DFT results

BaSrLa2N2O2 (R3m), R3m site ordering, fraction of unlike pairs = 20%
functional: HSE06 hybrid DFT
average volume per atom: 18.9 Å³/atom

Cs3BiO4 (Imm2)
functional: DFT (PBEsol)
average volume per atom: 27.3 Å³/atom

SrMnWO6 (P312)
functional: BEEF-vdW
average volume per atom: 13.9 Å³/atom

HfNbCGe (P-3m1), +2.4% isotropic strain within the (11-20) plane
functional: DFT (PBEsol)
average volume per atom: 15.2 Å³/atom

ZrTa2Fe3 (P4/mmm), no spin
functional: r2SCAN meta-GGA
average volume per atom: 14.7 Å³/atom

SrCaCuO2F2 (Cmcm)
functional: r2SCAN meta-GGA
average volume per atom: 13.4 Å³/atom

L12 Cu3Al
functional: MACE-MPA-0 (machine-learned potential)
average volume per atom: 12.5 Å³/atom

Nb6Fe7 (R-3m), at 8 GPa
functional: DFT (PBEsol)
average volume per atom: 13.0 Å³/atom

Fe4Pt3Ni (Pmmm)
functional: EAM (force field)
average volume per atom: 12.3 Å³/atom

Ti2VPtN (P4/mmm), -1% isotropic strain within the (110) plane
functional: OFR2
average volume per atom: 12.8 Å³/atom

zirconium monosulfide (ZrS) (P4/nmm)
functional: MS0
average volume per atom: 18.1 Å³/atom
measured: volume 19.88 Å³/atom (diffraction)

Pb4SSe2Te (I-42m)
functional: DFT-LDA
average volume per atom: 38.5 Å³/atom

CdZn7S8 (P3m1)
functional: MACE-MPA-0 (machine-learned potential)
average volume per atom: 20.9 Å³/atom

GaS (I4/mmm)
functional: r2SCAN meta-GGA
average volume per atom: 17.9 Å³/atom
measured: GaS (P63/mmc): volume 21.57 Å³/atom (diffraction)

PdPtCu2O4 (P2/m), -3% uniaxial strain along [001]
functional: DFT-LDA
average volume per atom: 10.5 Å³/atom

TiMo2S6 (Cm)
functional: rev-vdW-DF2
average volume per atom: 17.9 Å³/atom

Ti4Ir2Si3Ge (Amm2)
functional: N12
average volume per atom: 14.5 Å³/atom

vacancy-ordered double perovskite Rb2PtCl6 (Fm-3m)
functional: r2SCAN meta-GGA
average volume per atom: 27.7 Å³/atom
measured: volume 26.81 Å³/atom (diffraction)

lead-tin yellow type I (Pb2SnO4) (Pnma)
functional: SevenNet-0 (machine-learned potential)
average volume per atom: 19.4 Å³/atom

PdPbF6 (R-3m)
functional: PET-MAD-S 1.6 (machine-learned potential)
average volume per atom: 13.4 Å³/atom

Hf2Ti2NbN5 (R-3m)
functional: HSE06 hybrid DFT
average volume per atom: 10.5 Å³/atom

Au6In5Bi (R32), +3% uniaxial deformation along [1-100]
functional: PET-OMAD-S (machine-learned potential)
average volume per atom: 22.5 Å³/atom

InAl4PAs4 (R3m)
functional: r2SCAN meta-GGA
average volume per atom: 23.4 Å³/atom

TiVSnS6 (R3)
functional: rev-vdW-DF2
average volume per atom: 20.0 Å³/atom